[r²SCAN] Au1 Ge1 La1 (space group I41md, tetragonal): volume = 24.2 Å³ per atom [experiment: Au1 Ge1 La1 (P63mc): volume = 23.45 Å³/atom (diffraction)]
[r²SCANh] Hf3TiO8 (space group P1): volume = 11.2 Å³ per atom
[r²SCAN] Gd2 O7 Os1 (space group Cc, monoclinic): volume = 16.5 Å³ per atom
[r²SCAN] O4 Rh1 V1 (space group P21/c, monoclinic): volume = 10.1 Å³ per atom